Computed values

With WC, we obtain for GeC in P3m1 (at 20 GPa) a calculated smallest valence-to-conduction band gap at the same k-point of 3.382 eV. Calculations on KAlSe2 in I-42d (at 8 GPa) with GW (G0W0@r2SCAN) yield a calculated smallest valence-to-conduction band gap at the same k-point of 4.496 eV. With HSE, we obtain for alpha-GeSe in Pnma (+3% biaxial strain in the (001) plane, other dimensions held) a calculated smallest valence-to-conduction band gap at the same k-point of 1.625 eV. Experimentally, unstrained GeSe (Pnma) has a smallest direct gap of 1.15 eV (single crystal, room-temperature absorption). With HSEsol, we obtain for ZnSnCd2O4 in No. 44 a calculated smallest valence-to-conduction band gap at the same k-point of 1.811 eV. Calculations on CdO in Fm-3m (+2% biaxial strain in the (001) plane) with HSE (remark: doubtful) yield a calculated smallest valence-to-conduction band gap at the same k-point of 2.008 eV. When unstrained CdO (rock salt, Fm-3m) is measured, the smallest direct gap is 2.3 eV. With OFR2, we obtain for WZn3N4 in No. 121 a calculated smallest valence-to-conduction band gap at the same k-point of 2.257 eV. With GW (G0W0@r2SCAN), we obtain for Cd6S2SeTe3 in No. 8 a calculated smallest valence-to-conduction band gap at the same k-point of 1.282 eV. Calculations on AgInSe2 in P42/m (+0.5% uniaxial strain along [100]) with DD-r2SCANH yield a calculated smallest valence-to-conduction band gap at the same k-point of 4.343 eV. Measurements on unstrained AgInSe2 (I-42d) find a band gap of 1.19 eV (optical transmission edge).